Calculated properties

According to rVV10, PtMnTe₄ (P2/m) (remark: not the ground state) has a net magnetization of 0.47 μ_B/atom.
At the DFT (r2SCAN) level, Cr₂CSn (P6₃/mmc) (remark: doubtful: the run may have ended in a false, metastable or unconverged electronic or spin state) shows a net magnetization of 0.71 μ_B/atom.
According to HSE06+D3(BJ), Cu₂SnGeO₆ (Pmm2) (remark: not the ground state) has a net magnetization of 0.20 μ_B/atom.
At the LAK level, CoPt₂Ni (P2/m) (ε_biax = +2.4% in the (001) plane) shows a net magnetization of 0.86 μ_B/atom.
According to DFT (PBEsol), TiAl3-type VPd₃ (ε_biax = -1% in the (001) plane) has a net magnetization of 0.08 μ_B/atom.
At the rMS-RPBEl level, HfCrSi₂C₄ (P3m1) (constrained to the HfTaSi₂C₄ lattice) shows a net magnetization of 0.25 μ_B/atom.
According to PBEsol+SOC, HfRuFe₄ (F4̄3m) has a net magnetization of 1.60 μ_B/atom.
At the DFT (PBEsol) level, FeCo₄Ge₃ (P4/mmm) shows a net magnetization of 0.85 μ_B/atom.
According to DFT (r2SCAN), SrRuTeO₆ (P312) (-2.4% uniaxial deformation along [0001], cell otherwise fixed) has a net magnetization of 0.22 μ_B/atom.
According to optPBE-vdW, CmCo₂ (Fd3̄m) (lattice adopted from CmPt2) has a net magnetization of 3.03 μ_B/atom.
According to MS0, CaGd₂InS (P4/mmm) (remark: not the ground state) has a net magnetization of 2.99 μ_B/atom.
At the DFT-LDA level, VFeCoAl (F4̄3m) shows a net magnetization of 0.16 μ_B/atom.
In the lab, unstrained MnFe2Si (Fm-3m) shows a saturation moment per atom of 0.575 μB (saturation magnetization). At the MVS level, Heusler MnFe₂Si (ε_biax = -0.8% in the (110) plane) shows a net magnetization of 1.63 μ_B/atom.
At the DFT (PBEsol) level, HfNb2MoO6 (R3) (remark: doubtful: two programs disagree under PBEsol) shows a net magnetization of 0.20 μ_B/atom.
According to BEEF-vdW, Mn₆SSe₂Te₃ (Pm) (constrained to the Mg₆SSe₂Te₃ lattice) has a net magnetization of 2.49 μ_B/atom.
According to mBJ, VInPF6 (P3) has a net magnetization of 0.33 μ_B/atom.
At the PBEsol+SOC level, IrAsO4 (I41md) shows a net magnetization of 0.01 μ_B/atom.
According to optB88-vdW, Co₂Pt₃Cu (P4/mmm) has a net magnetization of 0.78 μ_B/atom.
According to LDA+U, Pb₂NiF₆ (P3̄) has a net magnetization of 0.22 μ_B/atom.
At the hybrid DFT (HSE06) level, MnBeZn₂O₄ (I4̄2m) (uniaxial strain ∥ [110]: -2.4%) shows a net magnetization of 0.62 μ_B/atom.
As measured, unstrained MnB2 (AlB2 type, P6/mmm) has a saturation moment per atom of 0.0833 μB (bulk magnetic measurements). According to DFT (r2SCAN), AlB2-type MnB₂ (P6/mmm) (uniaxial strain ∥ [11̄00]: +1.5%) has a net magnetization of 0.00 μ_B/atom.
According to DFT (r2SCAN), NiC₂N₂SeS (Cm) has a net magnetization of 0.29 μ_B/atom.
According to DFT (r2SCAN), AgNi₂VS₄ (P4̄2m) (+2.4% uniaxial deformation along [110], cell otherwise fixed) has a net magnetization of 0.25 μ_B/atom.
At the LDA+U level, EuLa2O4I (P4/mmm) shows a net magnetization of 0.75 μ_B/atom.
At the DFT (r2SCAN) level, Mg₃Nd (Fm3̄m) shows a net magnetization of 0.93 μ_B/atom.
At the hybrid DFT (HSE06) level, CaTi₂Cu₃ (P4/mmm) shows a net magnetization of 0.41 μ_B/atom.
According to HSE06+D3(BJ), OsNO₂F₆ (Cmmm) (P = 6 GPa) has a net magnetization of 0.30 μ_B/atom.
According to hybrid DFT (HSE06), Ca₃Mn₂O₅ (Immm) has a net magnetization of 0.68 μ_B/atom.
According to DFT-LDA, WRuCoPt (Pmmm) has a net magnetization of 0.00 μ_B/atom.
At the PBEsol+SOC level, Ni5Al (Cmmm) shows a net magnetization of 0.21 μ_B/atom.
At the PBEsol+SOC level, LaMn₂O₆ (P3̄1m) shows a net magnetization of 0.56 μ_B/atom.
At the r2SCAN+SOC level, Co₃Ni (Pm3̄m) (P = 3 GPa) shows a net magnetization of 1.55 μ_B/atom.